Simulation summary

Pb2P2S7 [C2]
functional: mBJ
remark: doubtful
conduction-band effective mass: 0.76 m_e

W3NbSe8 [Imm2], +1.5% [001]/[010] shear strain
functional: GFN1-xTB (tight binding)
electronic density of states near the Fermi level (within about 0.4 eV): 0.358 states/eV per atom

ZrAl2SrO6 [R32]
functional: PBEsol
volume: 10 Å3/atom

ScN [Fm-3m], constrained to the InN lattice
functional: r2SCAN
incompressibility: 137 GPa
observed: ScN (Fm-3m): bulk modulus 221 GPa (powder, synchrotron XRD in a diamond anvil cell to 53.9 GPa)

K2MnF4 [I4/mmm]
functional: r2SCAN+rVV10
largest local spin magnetic moment μ_spin: 4.567 μ_B
observed: ordered moment 4.54 μB (K2NiF4 type, single crystal, for Mn, 4.2 K, neutron scattering)

CoTi [Pm-3m], pressurized to 4 GPa
functional: PET-OMat-S (machine-learned potential)
volume: 13 Å3/atom

B-Nb2O5
functional: optB88-vdW
volume: 12 Å3/atom
observed: volume 11.91 Å³/atom (diffraction)

rock-salt BaSe [Fm-3m], pressurized to 1.5 GPa
functional: HSE06@PBE
theoretical Eg: 2.7 eV
observed: BaSe (NaCl type, Fm-3m) at ambient pressure: band gap 3.42 eV (single crystal, 2 K, indirect, X conduction band to Gamma valence band)